We ran MACE-MPA-0 (machine-learned potential) on La3ScO6 (Amm2, no. 38) and found that its average volume per atom is 16.0 Å³/atom.
We ran r2SCAN meta-GGA on Hf4Ti8BiSb3 (Cm, no. 8) and found that its average volume per atom is 19.7 Å³/atom.
We ran DFT-LDA on NaGaO2 (I-42d) (remark: doubtful: it relaxed to a cell whose proportions differ from the given one's by over 8%) and found that its average volume per atom is 12.4 Å³/atom. Experimentally, NaGaO2 (Pna21) has a volume of 13.12 Å³/atom (diffraction).
When Rh4Al (I4/m) is calculated with r2SCAN meta-GGA, the average volume per atom is 13.7 Å³/atom.
We ran HSE06 hybrid DFT on MgLiCuSiSTe3 (P1, no. 1) and found that its average volume per atom is 26.2 Å³/atom.
When ZnCd3Se4 (Amm2, no. 38) is calculated with r2SCAN meta-GGA, the average volume per atom is 28.7 Å³/atom.
When A15 molybdenum is calculated with r2SCAN+SOC, the average volume per atom is 15.9 Å³/atom. When Mo (Im-3m) is measured, the volume is 15.57 Å³/atom (diffraction).
We ran r2SCAN meta-GGA on Lu4HfN4 (I4/m, no. 87) and found that its average volume per atom is 14.5 Å³/atom.
When Hf3TiNi4Ga2Bi2 (C2) is calculated with SevenNet-l3i5 (machine-learned potential), the average volume per atom is 18.6 Å³/atom.
We ran DFT (PBEsol) on BaLaGe2 (Cmcm, no. 63) and found that its average volume per atom is 28.9 Å³/atom.
We ran DFT (PBEsol) on orthorhombic platinum monogermanide and found that its average volume per atom is 16.2 Å³/atom. As measured, PtGe (Pnma) has a volume of 16.14 Å³/atom (diffraction).
We ran DFT (PBEsol) on AlGa3P2As2 (P-1, no. 2) and found that its average volume per atom is 21.7 Å³/atom.